DFT results

When ScMnF5 in C2/c is calculated with DFT (LDA), the highest spin magnetic moment among all atomic sites is 4.854 Bohr magnetons.
When the (11-20) surface of Rb2RhF6 in P-3m1 (8.8 Å film) is calculated with DFT-HSE06, the highest spin magnetic moment among all atomic sites is 0.702 Bohr magnetons.
When barium calcium iron selenide (Ba$_{2}$CaFeSe$_{6}$) in C2/m is calculated with DFT-r2SCAN, the highest spin magnetic moment among all atomic sites is 3.290 Bohr magnetons.
We ran DFT-r2SCAN on a substitutional Co atom in body-centered cubic Au (6.25% Co-doped) and found that its highest spin magnetic moment among all atomic sites is 2.115 Bohr magnetons.
We ran DFT-r2SCAN on barium iridium oxide (Ba$_{2}$IrO$_{4}$) in P4/mmm (remark: not the ground state) and found that its highest spin magnetic moment among all atomic sites is 1.355 Bohr magnetons. Experimentally, Ba2IrO4 (I4/mmm) has an ordered moment of 0.34 μB (for Ir, muon spin rotation).
When As at the Te position (next to 1 In and 2 Sb) in a sheet of BiInSb$_{2}$Te$_{6}$ (site fraction 1/12) is calculated with DFT-r2SCAN, the highest spin magnetic moment among all atomic sites is 0.142 Bohr magnetons.
When an intermetallic Mn$_{3}$Ni(100) slab in I4/mmm (3.5 Å thick film) is calculated with DFT-HSE06, the highest spin magnetic moment among all atomic sites is 4.204 Bohr magnetons.
When MgFe$_{2}$P$_{2}$O$_{8}$ in P1 is calculated with r2SCANh, the highest spin magnetic moment among all atomic sites is 3.729 Bohr magnetons.
When calcium ruthenium oxide (CaRuO$_{4}$) in I4$_{1}$/amd is calculated with DFT-PBEsol, the highest spin magnetic moment among all atomic sites is 0.797 Bohr magnetons.
We ran DFT-HSE06 on barium cobalt nickel oxide (BaCo$_{3}$NiO$_{8}$) in R-3m and found that its highest spin magnetic moment among all atomic sites is 0.286 Bohr magnetons.
We ran DFT-r2SCAN on the (100) surface of VO2 in P-1 (9.2 Å film) and found that its highest spin magnetic moment among all atomic sites is 1.358 Bohr magnetons.
We ran r2SCAN+D3(BJ) on a Cs$_{2}$MoOF$_{5}$(100) slab in I4mm (6.4 Å thick film) and found that its highest spin magnetic moment among all atomic sites is 0.522 Bohr magnetons.